At the HSEsol level, Cu3Pt (space group Pmm2) shows a DOS within ~0.2 eV of E_F of 0.234 states/eV per atom and an average electron speed at the Fermi level of 8.412 10⁵ m/s. At the DFT (PBEsol) level, Hg2Zn2S3Te (space group P3m1) shows an average volume per atom of 24.2 Å^3/atom. At the r2SCAN meta-GGA level, Mg3CdTeS3 (space group R3m) (-1% uniaxial strain along [11-20]) shows a lowest optical-branch frequency at the BZ center (negative for an imaginary mode) of 64.21 cm⁻¹, an orientationally averaged electronic relative permittivity ε_r,∞ of 4.549 and a n_∞ (orientational average) of 2.133. At the HSE06 hybrid DFT level, MoAs2 (space group C2/m) (+4.5% uniaxial strain along [001], other dimensions held) shows a calculated E_gap of 0.00 eV. Experiment gives unstrained MoAs2 (C2/m) a band gap of 0 eV (a metal, no gap). According to DFT (PBEsol), CdPtSn (space group F4̄3m) has a room-temperature resistivity of 7.4 μΩ cm. According to r2SCAN+rVV10, Sr4Te3 (space group R-3m) (at 1 GPa) has an average volume per atom of 39.4 Å^3/atom. At the DFT (PBEsol) level, CoMoF6 (space group R-3) (remark: not the ground state; without LO-TO splitting) shows a highest phonon wavenumber at q = 0 (without LO–TO splitting) of 533 cm⁻¹. According to DFT-LDA, Mn₂GaSi (space group Cmmm) has a total magnetic moment per atom of 0.91 Bohr magnetons per atom. According to SCAN, NbPt3 (space group Pm-3m) (remark: doubtful: it includes the strain energy of another functional's geometry) has a formation enthalpy of -0.65 eV atom⁻¹. At the SG4 level, ordered Cs₀.₂₅Rb₀.₅Li₀.₂₅F (space group Imm2) (remark: doubtful: it includes the strain energy of another functional's geometry) shows a formation enthalpy of -2.56 eV atom⁻¹. According to DFT (PBEsol), LiBeAs (space group P4/nmm) has an average volume per atom of 14.2 Å^3/atom. As measured, it has a volume of 14.57 Å³/atom (diffraction). At the HSE06 hybrid DFT level, Ca₆ZrS₈ (space group Fm3̄m) shows an average volume per atom of 24.2 Å^3/atom. According to DFT-LDA, Sc3Bi2 (space group R-3m) has a formation enthalpy of -0.52 eV atom⁻¹. At the PET-OMAD-S (machine-learned potential) level, fcc Ir (space group Fm-3m) (-0.8% biaxial strain in the (111) plane) shows an average volume per atom of 13.9 Å^3/atom. Experimentally, unstrained Ir (Fm-3m) has a volume of 14.15 Å³/atom (diffraction). At the PET-MAD-S 1.6+D3(BJ) (machine-learned potential) level, Al2BP2As (space group P3m1) (+1% biaxial strain in the (0001) plane, other dimensions held) shows a strain energy per atom of 2.502 meV atom⁻¹ and an average in-plane normal stress (+ tensile, − compressive) of 2.163 GPa. At the AM05 level, Ba3ZnCdSb4 (space group Cm) shows an average volume per atom of 33.6 Å^3/atom. At the AM05 level, Au₂AgGa₂ (space group P3̄m1) shows an average volume per atom of 18.6 Å^3/atom. According to SCAN+rVV10, TiNiAg (space group I4mm) has a formation enthalpy of -0.22 eV atom⁻¹. According to HISS, Zr₂NbN₃ (space group Immm) has a calculated E_gap of 0.00 eV. According to DFT (PBEsol), Ca2PtSn (space group P4/mmm) (remark: without LO-TO splitting) has a highest phonon wavenumber at q = 0 (without LO–TO splitting) of 215 cm⁻¹. According to HSE06 hybrid DFT, ordered Ca₄NBiTe₀.₅Se₀.₅ (space group Amm2) has a calculated E_gap of 1.44 eV. According to DFT-LDA, Zr₆PtPd (space group Pm3̄) has an average volume per atom of 19.2 Å^3/atom. According to PBEsol+SOC, D019 Fe3Ga (space group P63/mmc) (+1.6% biaxial strain in the (10-10) plane) has a calculated E_gap of 0.00 eV. At the optB88-vdW level, RuSbAs (space group P2₁/c) (remark: doubtful: it includes the strain energy of another functional's geometry) shows a formation enthalpy of -0.11 eV atom⁻¹. According to DFT (PBEsol), KAgMgSeS (space group P1̄) has a lowest optical-branch frequency at the BZ center (negative for an imaginary mode) of 32.32 cm⁻¹, an orientationally averaged electronic relative permittivity ε_r,∞ of 4.821 and a n_∞ (orientational average) of 2.196. At the DFT-LDA level, CaY₃Pt₄Zn₂ (space group C2) shows a calculated E_gap of 0.00 eV. According to DFT (PBEsol), ordered Ta₀.₅Nb₀.₅MoC (space group P3m1) has a room-temperature resistivity of 12.3 μΩ cm. According to MACE-MPA-0 (machine-learned potential), LaHfGe (space group Fmmm) has a max. Γ phonon freq. (computed cell) of 144.3 cm⁻¹. At the GW (G₀W₀@r2SCAN) level, 3R-InSe shows a calculated E_gap of 1.44 eV. In the lab, it shows a band gap of 1.26 eV (300 K, Photoluminescence). At the rVV10 level, La₃H₂FCl₆ (space group Cm) (remark: doubtful) shows an orientationally averaged effective hole mass (harmonic average) of 6.912 m0. At the HSE06 hybrid DFT level, Na₂SrPbBr₆ (space group R3) (using the Na₂SrPbCl₆ cell parameters) shows a calculated E_gap of 4.57 eV. According to DFT (PBEsol), Ag₃Te₂ (space group P3̄m1) has a formation enthalpy of 0.00 eV atom⁻¹.